EAM (force field) predicts that ZrTi₅ (space group P6̄m2) has a volume of 19 Å³/atom.

PBE predicts that filled skutterudite LaFe4As12 (space group Im-3) has a volume of 17 Å³/atom.

SevenNet-l3i5 (machine-learned potential) gives Sc₂Fe₁₇C₃ (space group R3̄m) (+2.4% strain applied along the [0001] axis) a volume of 12 Å³/atom.

GFN1-xTB (tight binding) predicts that ZrTi3O8 (space group C222) (+1% uniaxial strain along [001]) has a volume of 11 Å³/atom.

LDA predicts that ZnIn₂S₄ (space group Fd3̄m) (+0.8% strain applied along the [111] axis) has a volume of 21 Å³/atom. Experiment gives unstrained ZnIn2S4 (Fd-3m) a volume of 21.21 Å³/atom (diffraction).

PET-MAD-S 1.6 (machine-learned potential) predicts that ScInGaN₃ (space group P3m1) has a volume of 14 Å³/atom.

SevenNet-0 (machine-learned potential) gives GaInO₃ (space group R3̄) a volume of 12 Å³/atom. Experimentally, GaInO3 (P63/mmc) has a volume of 11.42 Å³/atom (diffraction).

PBE predicts that Hf₂VTiN₄ (space group Cmmm) has a volume of 11 Å³/atom.

PBE+D3(BJ) predicts that WAsI (space group P6̄m2) has a volume of 21 Å³/atom.

PBEsol gives Ge₄SeSTe₂ (space group P2/m) a volume of 23 Å³/atom.

SevenNet-0 (machine-learned potential) gives ordered Mg₀.₇₅Zn₀.₂₅S (space group Cmmm) a volume of 18 Å³/atom.

PBEsol predicts that Pb₃F₅I (space group Cmc2₁) (at 1.5 GPa) has a volume of 19 Å³/atom.

TPSS predicts that tausonite (SrTiO₃) has a volume of 12 Å³/atom. Experimentally, it has a volume of 11.91 Å³/atom (diffraction).

PBE gives GeSiN₂O (space group P2₁) (ε_biax = +1% in the (100) plane) a volume of 13 Å³/atom.

PBE+U gives GdAu₃In₃ (space group Pmmn) a volume of 23 Å³/atom.

PBE gives BaPbTi₂O₆ (space group P4/mmm) a volume of 13 Å³/atom.

LDA gives moschelite (HgI) (space group I4/mmm) a volume of 32 Å³/atom. In the lab, HgI (I4/mmm) shows a volume of 35.39 Å³/atom (diffraction).

PBE gives ordered Al₀.₅In₀.₅ (space group P4/mmm) a volume of 22 Å³/atom.

SevenNet-l3i5 (machine-learned potential) predicts that Mn₂Ta₂O₇ (space group Fd3̄m) (remark: not the ground state) has a volume of 13 Å³/atom.

rVV10 predicts that γ-GeTe (space group Pnma) has a volume of 29 Å³/atom. In experiments on GeTe (Fm-3m), the volume is 27.27 Å³/atom (diffraction).

PBEsol predicts that GeSi₅ (space group I4̄m2) has a volume of 20 Å³/atom.

optB88-vdW gives CdGe₂SnTe₅ (space group P3m1) a volume of 31 Å³/atom.

PBEsol gives NbTiSiGe (space group Pmmm) a volume of 16 Å³/atom.

PET-OMat-S (machine-learned potential) gives spinel Ni₃S₄ a volume of 15 Å³/atom. Measurements on Ni3S4 (Fd-3m) find a volume of 15.10 Å³/atom (diffraction).